Calculated properties

Within r2SCAN, monoclinic IrSiAs3 (space group P2_1, #4) is found to have a computed direct band gap of 0.76 eV.
rhombohedral WLu6O12 (space group R-3, #148) was studied in HSE06, where its computed direct band gap equals 4.42 eV.
Within HSE06, orthorhombic GaNa3P2 (space group Ibam, #72) is found to have a computed direct band gap of 1.98 eV.
MoO2(SeO3) (space group P21/m) was studied in HSE06, where its computed direct band gap equals 3.76 eV.
Within HSE06, rhombohedral LaF3 (space group R-3c, #167) is found to have a computed direct band gap of 8.79 eV. Measurements on LaF3 (P-3c1) find a band gap of 9.7 eV.
LaOI (space group R-3m) was studied in HSE06, where its computed direct band gap equals 3.70 eV. Experiment gives LaOI (P4/nmm) an optical gap of 4.82 eV (powder, diffuse reflectance edge).
cubic SrCsH3 (space group Pm-3m, #221) was studied in HSE06, where its computed direct band gap equals 3.83 eV.
Within HSE06+D3, Hf2SeS5 (space group Pm) is found to have a computed direct band gap of 1.60 eV, a computed E_g^SOC of 1.38 eV, a crystal density of 6.20 g/cm³ and an energy relative to competing phases of 3 meV/atom.